DFT results

Ag2Au5V (space group I4/mmm) / PET-OMat-S (machine-learned potential) / formation enthalpy: 0.0 eV/atom
CaFSbSe2 (space group P4/nmm) / PET-MAD-S 1.6+D3(BJ) (machine-learned potential) / formation enthalpy: -1.9 eV/atom
NpAsTe (space group P4/nmm) / r2SCAN / formation enthalpy: -1.1 eV/atom
Ag3Cu4Hf4Pd (space group Cmmm) / r2SCAN / formation enthalpy: -0.2 eV/atom
ordered Hf1.5Ti0.5BiAs (space group P-3m1), 50% unlike-species pairs, P-3m1 ordering / WC (remark: doubtful: it includes the strain energy of another functional's geometry) / formation enthalpy: -0.7 eV/atom
SrBr2 (space group P63/mmc) / RPA@r²SCAN / formation enthalpy: -2.4 eV/atom; vs expt.: SrBr2 (P4/n): formation enthalpy = -171 kcal/mol (298 K)
ordered Sr0.5Ca0.5Ti2O4 (space group Amm2) / MACE-MPA-0 (machine-learned potential) / formation enthalpy: -3.1 eV/atom
ordered Hf0.25Ti0.75V2N (space group I4mm) / BEEF-vdW (remark: doubtful: it includes the strain energy of another functional's geometry) / formation enthalpy: -0.8 eV/atom
IrLi2Mg (space group F-43m) / mBEEF / formation enthalpy: -0.2 eV/atom
LuS (lutetium monosulfide) (space group P63/mmc) / BEEF-vdW (remark: doubtful: it includes the strain energy of another functional's geometry) / formation enthalpy: -1.8 eV/atom; vs expt.: LuS (Fm-3m): formation enthalpy = -416.6 kJ/mol (powder, 298 K, Knudsen effusion mass spectrometry with Gibbs-Duhem integration)
CSnTaZr (space group P3m1) / AM05 (remark: doubtful: it includes the strain energy of another functional's geometry) / formation enthalpy: -0.7 eV/atom
C5Mo3VW (space group Amm2) / PBEsol / formation enthalpy: -0.2 eV/atom
Al3As7Ga4 (space group R3) / PBEsol / formation enthalpy: -0.4 eV/atom
AuBiO6Sr2 (space group C2/m) / HSE06 / formation enthalpy: -1.6 eV/atom
CoPd2Sn4 (space group C2/m) / r2SCAN / formation enthalpy: -0.2 eV/atom
Au2B2Sr (space group Fddd) / r2SCAN / formation enthalpy: 0.1 eV/atom